First-principles data

We ran DFT-r2SCAN on LiTiPb2O6 in I4/m, no. 87 and found that its lattice constant a is 5.640 Å, its lattice constant c is 7.442 Å, its density is 7.928 g/cm³ and its mean distance to the nearest neighbour is 2.004 Å. When LaNi4Sb2 in R-3m, no. 166 is calculated with DFT-PBEsol, the energy of formation is -0.44 eV per atom. When Fe7SnAl4 in P-3m1 is calculated with DFT-PBEsol, the density of states within about 0.4 eV of the Fermi level is 0.808 states/eV per atom, the spin polarisation near the Fermi level is -15.29 %, the shear modulus (Hill average) is 71.88 GPa, the Young's modulus (Hill average) is 184.9 GPa, the elastic constant C11 is 294.3 GPa and the elastic constant C12 is 92.43 GPa. When TaMoCo5Pt in C2, no. 5 is calculated with DFT-PBEsol, the volume is 12.0 Å³ per atom. We ran MACE-MPA-0 (machine-learned potential) on Sc3Sb2Te in P-3m1 and found that its shear modulus (Hill average) is 39.15 GPa, its Young's modulus (Hill average) is 97.14 GPa, its elastic constant C11 is 111.3 GPa, its elastic constant C12 is 31.50 GPa, its elastic constant C13 is 44.36 GPa and its elastic constant C33 is 99.02 GPa. When ZrSi3C4 in Amm2, no. 38 is calculated with DFT (LDA) (remark: doubtful: it includes the strain energy of another functional's geometry), the energy of formation is 0.00 eV per atom. We ran PET-MAD-S 1.6 (machine-learned potential) on La4SeS4 in C2/m, no. 12 (remark: without LO-TO splitting) and found that its top optical phonon is 262 cm⁻¹. When Fe3Pt12Cu in P4/mmm is calculated with DFT-r2SCAN (remark: not the ground state), the net moment is 0.86 μB per atom. We ran DFT-r2SCAN on PbZrO3 in Amm2 (+1.5% shear strain between [100] and [010]) and found that its hole mass (harmonic mean over directions) is 0.612 m_e, its energy relative to the unstrained cell is 0.745 meV/atom and its shear stress is 1.084 GPa. When thiourea (CH4N2S) in Pnma, no. 62 (at p = 4.5 GPa) is calculated with rVV10 (remark: without LO-TO splitting), the top optical phonon is 3411 cm⁻¹. Experimentally, CH4N2S (Pnma) at ambient pressure has a highest zone-centre phonon of 3377 cm⁻¹ (powder, FTIR transmission). When Hf2VB6 in P6/mmm, no. 191 is calculated with DFT-r2SCAN, the elastic constant C33 is 414.4 GPa, the elastic constant C44 is 237.4 GPa, the Poisson's ratio (Hill average) is 0.165, the longitudinal speed of sound in a polycrystal is 7.761 km/s, the transverse speed of sound in a polycrystal is 4.916 km/s and the elastic Debye temperature is 767.0 K. We ran DFT-HSE06 on MnFeCo3Ni2Pd in C2/m, no. 12 (remark: doubtful: it includes the strain energy of another functional's geometry) and found that its energy of formation is -0.25 eV per atom. When LiCdI3 in C2/m, no. 12 is calculated with HSE06+D3(BJ), the theoretical smallest direct gap is 3.556 eV. When AgAuSiSSe2 in P21 is calculated with PET-MAD-S 1.6+D3(BJ) (machine-learned potential) (remark: doubtful: it relaxed to a cell whose proportions differ from the given one's by over 8%), the energy of formation is -0.34 eV per atom. We ran DFT-HSE06 on CsAcSe2 in P63/mmc, no. 194 and found that its elastic constant C33 is 49.24 GPa, its elastic constant C44 is 14.74 GPa, its Poisson's ratio (Hill average) is 0.267, its longitudinal speed of sound in a polycrystal is 3.072 km/s, its transverse speed of sound in a polycrystal is 1.731 km/s and its elastic Debye temperature is 169.4 K. When MnBr2 in C2/m is calculated with DFT-HSE06, the net moment is 0.00 μB per atom. We ran PBE0 on ordered Sn0.75Si0.25SSe in P2/m, no. 10 ((100)-plane biaxial strain: +1.5%) and found that its theoretical band gap is 2.03 eV. We ran MACE-MPA-0 (machine-learned potential) on delafossite GaCuO2 in R-3m and found that its volume is 11.5 Å³ per atom. In the lab, GaCuO2 (R-3m) shows a volume of 11.32 Å³/atom (diffraction). When In2CF2 in P-3m1, no. 164 is calculated with B1WC, the theoretical smallest direct gap is 0.400 eV. We ran DFT (LDA) on Ca5PdAg4 in P4/mmm, no. 123 and found that its density of states within about 0.2 eV of the Fermi level is 0.589 states/eV per atom. We ran vdW-DF-C09 on CsRbPdSi2 in P3m1 and found that its hole mass (harmonic mean over directions) is 0.697 m_e, its shear modulus (Hill average) is 7.18 GPa, its Young's modulus (Hill average) is 19.38 GPa, its elastic constant C11 is 20.83 GPa and its elastic constant C12 is 15.06 GPa. We ran GFN1-xTB (tight binding) on WMo2Se6 in P-6m2 (-1.5% biaxial strain in the (0001) plane) (remark: doubtful: it relaxed to a cell whose proportions differ from the given one's by over 8%) and found that its volume is 19.6 Å³ per atom. When LaPtPb2Si in I4mm, no. 107 (+1.2% axial strain in the [110] direction) is calculated with HSE12, the density of states within about 0.2 eV of the Fermi level is 0.235 states/eV per atom. When ordered PbGe0.75Sn0.25 in Cmm2, no. 35 ((100)-plane biaxial strain: +1%) is calculated with optB86b-vdW, the density of states within about 0.2 eV of the Fermi level is 0.299 states/eV per atom.